First-principles data

WSnS$_2$Se$_2$, 2D slab | HSE (remark: doubtful) | work function Φ: 5.9 eV
Ru2RhCoAl4 (R3m), (11-20) surface, 8.3 Å film | GGA-PBEsol | surface formation energy: 2.5 J/m2
Hf$_2$Pd$_9$Sn (#123), neutral palladium antisite on the hafnium site (PdHf), cell size N$_{atoms}$ = 24 | r²SCAN | average outward breathing displacement of the defect's nearest neighbours: 0.007 Å | maximum change in position of a host atom: 0.124 Å
MgHgZnSe3 (P3m1), Tl substituting for Hg, 1 in 4 | r²SCAN+D3(BJ)-ATM | ΔE$_{sub}$: 0.5 eV
Y$_2$Ni$_{12}$P$_7$ (#174), chlorine dopant on a phosphorus site (ClP) (3-fold site), substitution level 1/14 | GGA-PBEsol | ΔE$_{sub}$: 1.5 eV
RbK2LaI6 (R3), neutral potassium vacancy (V_K) (site 2 of 2), 30-atom cell, chemical potentials of the pure elements | r²SCAN | formation energy: 4.7 eV
RuIr$_2$Co (#123) | GGA-PBEsol | unit-cell parameter a: 2.665 Å | lattice parameter c: 7.306 Å | crystal density: 17.42 g/cc | mean nearest-neighbour (NN) spacing: 2.603 Å | shortest interatomic distance d$_{min}$: 2.582 Å
Cs$_2$TcBr$_4$I$_2$ (#139), (100) surface plane, 11.7 Å thin film | rev-vdW-DF2 | mean density of states in a window of roughly ±0.2 eV centred on E$_F$: 1.542 states/eV per atom
ScFe$_6$Ga$_6$ (#12), silicon dopant on a gallium site (SiGa) (site 2 of 3), substitution level 1/12 | r²SCAN | unit-cell parameter a: 9.758 Å | lattice constant b: 8.557 Å | lattice parameter c: 4.985 Å | ⟨d$_{NN}$⟩ (dopant site, 14-fold coordination): 2.801 Å | relative variation of the volume per atom: -0.492 %
V$_2$AuS$_4$ (#44), (100) surface plane, 6.3 Å thin film | GGA-PBEsol | surface formation energy: 1.2 J/m2
Zr8NO2 (P-3m1), (10-10) surface, 11.7 Å film | GGA-PBEsol | surface formation energy: 1.6 J/m2
Ba$_2$ScTaO$_6$ (#38), neutral tantalum self-interstitial (Ta$_{\mathrm{i}}$), cell size N$_{atoms}$ = 30 | r²SCAN | theoretical largest energy gap near the Fermi level: 2.364 eV | theoretical E$_{gap}$ (HOMO-LUMO): 0.000 eV; vs lab value: undoped Ba2ScTaO6 (Fm-3m): band gap 4.66 eV (powder, diffuse reflectance)
BaCdS$_2$ (#62), (001) surface plane, 6.9 Å thin film | GGA-PBEsol | mean nearest-neighbour (NN) spacing: 2.601 Å | slab thickness d between the centres of the outermost atoms: 6.095 Å | shortest interatomic distance d$_{min}$: 2.441 Å
MgTiOs2 (Cmmm) | r²SCAN+SOC | volume: 15 Å3/atom
TlCdInBr6, (11-20) film, about 10 Å thick, with Cl for the outermost Br | r²SCAN | conduction band minimum below the vacuum level: 4.0 eV
W$_2$MoN$_3$ (#187), sulfur dopant on a nitrogen site (SN) (next to 6 W), substitution level 1/12 | MACE-MPA-0 (machine-learned potential) | ΔE$_{sub}$: 2.1 eV
CaGe$_2$O$_5$ (#2), gallium dopant on a germanium site (GaGe) (site 1 of 3), substitution level 1/8 | r²SCAN | total magnetic moment per cell: 1 μ_B | largest on-site spin moment: 0.291 μ_B
Au$_6$CuInSn$_8$ (#164), neutral gold vacancy (VAu) (next to 1 Au and 6 Sn), 48-atom simulation cell, with respect to the elemental phases | GGA-PBEsol (remark: doubtful) | formation energy: 0.9 eV
CuIn$_3$As$_2$Te$_2$ (#115), manganese dopant on a copper site (MnCu), substitution level 1/4 | r²SCAN (remark: doubtful: the moment doesn't fit the electron count, so bands are partly filled on this k-mesh) | total magnetic moment per cell: 4.75 μ_B | largest on-site spin moment: 4.444 μ_B
Zr$_{10}$Ga$_3$Bi$_3$ (#189), neutral gallium vacancy (VGa), 32-atom simulation cell, with respect to the elemental phases | GGA-PBEsol | formation energy: 3.8 eV
Co$_3$Pd (#139) | HSE | mean density of states in a window of roughly ±0.2 eV centred on E$_F$: 0.400 states/eV per atom | near-E$_F$ spin polarization: -53.15 % | largest on-site spin moment: 2.175 μ_B
CeOsSi$_3$ (#107) | GGA-PBEsol | mean density of states in a window of roughly ±0.2 eV centred on E$_F$: 0.888 states/eV per atom
NbRh2Al, (110) film, about 8 Å thick, with Cd for the outermost Al | HISS | theoretical bandgap energy: 0.0 eV
La$_4$Ni$_3$Pb$_4$ (#146), strontium dopant on a lanthanum site (SrLa) (7-fold site), substitution level 1/12 | vdW-DF-cx | mean density of states in a window of roughly ±0.4 eV centred on E$_F$: 0.756 states/eV per atom
Nb$_3$B$_2$ (#127), magnesium dopant on a niobium site (MgNb) (12-fold site), substitution level 1/18 | WC (remark: doubtful: it includes the strain energy of another functional's geometry) | ΔE$_{sub}$: 1.5 eV
SrGaN (#129) | HSE (remark: doubtful: it includes the strain energy of another functional's geometry) | formation enthalpy: -0.6 eV per atom
hexagonal barium dibromide | r²SCAN | volume: 34 Å3/atom; vs lab value: BaBr2 (Pnma): volume 33.90 Å³/atom (diffraction)
SrCu2As2, (100) film, about 11 Å thick (on the ordered crystal's own axes), with Ag for the outermost Cu | HISS | theoretical bandgap energy: 0.0 eV
MgNiO$_2$ (#47), iron dopant on a nickel site (FeNi), substitution level 1/8 | PBEsol+DMFT | largest long-lived d-shell local moment in the paramagnetic state: 3.826 μ_B | maximum equal-time d-shell moment: 3.846 μ_B
Ba$_2$Ag$_6$In (#164), (10-11) surface plane, 8.2 Å thin film | HSE | mean density of states in a window of roughly ±0.2 eV centred on E$_F$: 0.431 states/eV per atom
HfZrNb$_2$Se$_6$Te$_2$ (#6) | PET-OMAD-S (machine-learned potential) (remark: doubtful: it includes the strain energy of another functional's geometry) | formation enthalpy: -0.9 eV per atom
TaIrRh (#194), (10-10) surface plane, 7.6 Å thin film | HSE | mean density of states in a window of roughly ±0.2 eV centred on E$_F$: 0.395 states/eV per atom